Computed values

| formula | space group | case | method | remark | result | observed |
|---|---|---|---|---|---|---|
| L11 PtCo | R-3m | - | SCAN | - | magnetic moment 1.07 Bohr magnetons per atom | PtCo (tetragonal, P4/mmm): saturation moment per atom = 1.18 μB |
| HfZrSnSe6 | P3m1 | - | PBE+D3(BJ) | - | ΔEf -1.01 eV atom⁻¹ | - |
| Zn2SeS | P-4m2 | +2% biaxial strain in the (001) plane | DFT-PBEsol | - | E(ε) − E(0) 3.940 meV atom⁻¹; direction-averaged in-plane stress σip (positive for tension) 1.596 GPa | - |
| Al8P2As3Sb3 | P3m1 | -1.2% uniaxial strain along [0001] | PET-MAD-S 1.6 (machine-learned potential) | - | mean atomic volume 24.5 Å³ per atom | - |
| LaPt2Si | R-3m | - | DFT-PBEsol | - | electronic density of states near the Fermi level (within about 0.2 eV) 0.444 states/eV per atom; ⟨vF⟩ 6.222 10⁵ m/s | - |
| GaAlSc3N5 | Cm | - | DFT-PBE | - | me* 0.36 m0 | - |
| GeTeSe4 | Cmmm | at 1.5 GPa | DFT-PBEsol | - | distance from Ge to its farthest first-shell neighbor 2.585 Å; dilatation ΔV/V -2.582 % | - |
| Cs2TlBiBr6 | Fm-3m | - | DFT-PBE | - | cell parameter a 12.10 Å; ρ 4.349 g cm⁻³; mean nearest-neighbour distance 3.187 Å; shortest bond length from Br to its first coordination sphere 2.877 Å; distance from Br to its farthest first-shell neighbor 3.171 Å | - |
| Mg3ZnCd2S3Se3 | Cm | - | DFT-r2SCAN | - | directional harmonic mean hole mass ⟨1/mh*⟩⁻¹ 0.470 m0 | - |
| GeSiCSn | P3m1 | - | SCAN | - | electronic density of states near the Fermi level (within about 0.4 eV) 0.310 states/eV per atom | - |
| CaIrO3-type Ga2O3 | - | - | DFT-PBE | - | mean atomic volume 9.7 Å³ per atom | Ga2O3 (C2/m): volume = 10.44 Å³/atom (273 K, diffraction) |
| Cu2SeBr2 | Pmmm | at 2 GPa | r2SCAN+D3(BJ) | - | electronic density of states near the Fermi level (within about 0.2 eV) 0.750 states/eV per atom | - |
| AlGaIn2N4 | P3m1 | -0.5% biaxial strain in the (0001) plane | DFT-PBE | - | computed Eg 0.49 eV | - |
| Zn2Pt | Fm-3m | - | PBE+SOC | - | electronic density of states near the Fermi level (within about 0.2 eV) 0.306 states/eV per atom; ⟨vF⟩ 9.795 10⁵ m/s | - |
| NiFe | Pm-3m | - | DFT-PBE | - | ρ 8.202 g cm⁻³; mean nearest-neighbour distance 2.470 Å; cell parameter a 2.852 Å; average nearest-neighbor distance at the 8-coordinate Ni site 2.470 Å | NiFe (tetrataenite, P4/mmm): density = 8.28 g/cm³ |
| layered hexagonal AlN | P63/mmc | at 10 GPa | DFT-PBEsol | without LO-TO splitting | ω_max(Γ) 737 cm-1 | AlN (F-43m): highest zone-centre phonon = 646 cm⁻¹ (film, infrared spectroscopic ellipsometry) |
| Ga5YN6 | P3m1 | - | DFT-PBE | - | directional harmonic mean hole mass ⟨1/mh*⟩⁻¹ 0.619 m0 | - |
| IrGd2Ge3 | P6_3/mmc | - | PBE+U | - | ΔEf -0.76 eV atom⁻¹ | - |
| SiTiN2 | R-3m | - | SevenNet-l3i5 (machine-learned potential) | - | ΔEf -1.06 eV atom⁻¹ | - |
| Cs2SiCl2F4 | I4/mmm | -0.5% biaxial strain in the (110) plane | HSE06@PBE | - | computed Eg 7.00 eV | - |
| SnHfS4 | Pc | - | PET-OMat-S (machine-learned potential) | - | mean atomic volume 20.7 Å³ per atom | - |
| MoWN2 | P4/mmm | - | SevenNet-l3i5 (machine-learned potential) | - | ΔEf 0.09 eV atom⁻¹ | - |
| TiZrBa2Se6 | P-3m1 | at 4.5 GPa | DFT-PBEsol | - | dilatation ΔV/V -7.856 % | - |
| TaW2N3 | Cm | - | MACE-MPA-0 (machine-learned potential) | - | mean atomic volume 10.2 Å³ per atom | - |
| rock-salt GaN | - | - | DFT-r2SCAN | - | mean atomic volume 9.4 Å³ per atom | GaN (P63mc): volume = 11.52 Å³/atom (diffraction) |
| Ga2CS | R-3m | - | PET-MAD-S 1.6 (machine-learned potential) | - | compression modulus 148 GPa | - |
| RbLiNb2O6 | R3 | - | WC | doubtful | directional harmonic mean hole mass ⟨1/mh*⟩⁻¹ 6.022 m0 | - |
| Ir2Th | Fd-3m | - | DFT-r2SCAN | - | mean atomic volume 18.8 Å³ per atom | volume = 18.73 Å³/atom (diffraction) |
| Sn3Hf3N8 | R-3m | on the lattice of Hf3Ge3N8 | DFT-PBEsol | - | mean nearest-neighbour distance 2.017 Å; average distance from the Sn site to the atoms in its nearest-neighbour shell 2.042 Å | - |
| SiGeN2O | P2_1 | +2% biaxial strain in the (100) plane | DFT-PBEsol | - | computed Eg 3.52 eV | - |
| rock-salt LaP | Fm-3m | - | DFT-PBE | - | mean atomic volume 27.7 Å³ per atom | volume = 27.34 Å³/atom (diffraction) |
| NiSbS2Te2 | P-6m2 | - | PET-OMat-S (machine-learned potential) | without LO-TO splitting | ω_max(Γ) 456 cm-1 | - |